Crystal, Symmetry, Case, Method, Remark, Result, experiment
monoclinic In2S3 (diindium trisulfide), C2/m, "ε_biax = +3% in the (001) plane, all other strains zero", DFT-HSE06, -, computed band-gap energy 1.83 eV, unstrained In2S3 (I41/amd): band gap 1.96 eV
tetragonal Nb3WAl2, P4/mmm, -, MACE-MPA-0 (machine-learned potential), -, maximum phonon frequency at Γ (simulation cell) 299.0 cm-1, -
monoclinic PbSn5Se6, C2/m, shear strain of +3.6% between the [001] and [010] directions, DFT-PBEsol, -, computed band-gap energy 0.00 eV, -
cubic LiAg3ZrSe4, P-43m, -, LDA+U, -, hole eff. mass (directional harmonic avg.) 0.535 m₀; isotropic shear modulus μ (Hill approximation) 16.43 GPa; isotropic Young's modulus in the Voigt–Reuss–Hill (VRH) scheme 43.44 GPa; elastic stiffness coefficient c11 72.38 GPa; elastic stiffness coefficient c12 24.90 GPa, -
cubic LiYNiSi, F-43m, -, DFT-PBEsol, -, wavenumber of the lowest-lying optical phonon at the Brillouin zone centre (negative if imaginary) 174.6 cm-1, -
monoclinic Ca3Zn2P4, C2/m, -, DFT-r2SCAN, -, cell volume per atom 20.3 Å³ per atom, -
monoclinic MgTl2Cl4, C2/m, -, DFT-r2SCAN, -, cell parameter a 12.75 Å; lattice constant b 3.831 Å; c-axis lattice parameter 8.332 Å; density ρ 5.101 g cm⁻³; ⟨d_NN⟩ 2.691 Å; lattice angle β of the conventional cell 113.1 °, -
rhombohedral NbB3, R-3m, -, DFT-HSE06, -, elastic stiffness coefficient c33 427.8 GPa; elastic stiffness coefficient c44 194.9 GPa; Poisson's ratio from the Hill-averaged bulk and shear moduli 0.182; longitudinal wave velocity of the polycrystalline aggregate 9.914 km/s; shear sound speed (polycrystalline) 6.180 km/s; elastic-constant Debye temperature T_D 947.0 K, -
Cd3Se2S, Cmc21, -, DFT-r2SCAN, -, cell volume per atom 27.7 Å³ per atom, -
cubic BiYF6, Fm-3m, -, DFT (LDA), -, cell volume per atom 20.8 Å³ per atom, -
orthorhombic MoPd, Pmma, -, HISS, -, density of states N(E) averaged over approximately E_F ± 0.2 eV 0.487 states/eV per atom; avg. Fermi velocity v_F 5.404 10⁵ m/s, -
LaAg2Al2, I4/mmm, +0.75% biaxial strain in the (110) plane, DFT-PBEsol, -, cell volume per atom 21.0 Å³ per atom, -
Ag2SnSb2, R-3m, -, PET-OMat-S (machine-learned potential), doubtful: it relaxed to a cell whose proportions differ from the given one's by over 8%, ΔH_f 0.13 eV per atom, -
rhombohedral InSbGeS4, R3m, -, r²SCAN+rVV10, -, wavenumber of the lowest-lying optical phonon at the Brillouin zone centre (negative if imaginary) -35.44 cm-1, -
tetragonal SrCuIn2Ge, I4mm, in the unit cell of SrAuIn2Ge, DFT-HSE06, -, density of states N(E) averaged over approximately E_F ± 0.2 eV 0.188 states/eV per atom, -
hexagonal SrPtZn, P-6m2, -, DFT-PBEsol, -, bulk modulus B_0 66 GPa, -
trigonal Ga5AlSb6, P31m, -, DFT-r2SCAN, without LO-TO splitting, top zone-centre optical mode 307 cm-1, -
MgLa2SnO6, R-3, -, r²SCAN+D3(BJ), -, cell volume per atom 12.8 Å³ per atom, -
tetragonal Fr5HBr4, I4/m, -, optPBE-vdW, -, cell volume per atom 49.1 Å³ per atom, -
Rb2ZrClI3Br2, Cm, +3% uniaxial strain along [001], DFT-r2SCAN, -, wavenumber of the lowest-lying optical phonon at the Brillouin zone centre (negative if imaginary) 16.64 cm-1; mean high-frequency relative permittivity 3.411; static refractive index n(0) averaged over directions 1.847, -
orthorhombic tridymite (silicon(IV) oxide), C2221, -1% uniaxial strain parallel to [001], DFT (LDA), -, computed E_g^dir 5.521 eV, "unstrained SiO2 (P42/mnm): optical gap 8.75 eV (single crystal, 290 K, optical absorption threshold)"
tetragonal TiCoPtGa, I-4m2, at a pressure of 8 GPa, DFT-r2SCAN, -, wavenumber of the lowest-lying optical phonon at the Brillouin zone centre (negative if imaginary) 143.8 cm-1, -
cubic LiVOsPb, F-43m, -, vdW-DF-cx, -, wavenumber of the lowest-lying optical phonon at the Brillouin zone centre (negative if imaginary) 156.5 cm-1, -
orthorhombic CsAuS, Cmcm, -, DFT-PBEsol, -, computed E_g^dir 1.898 eV, -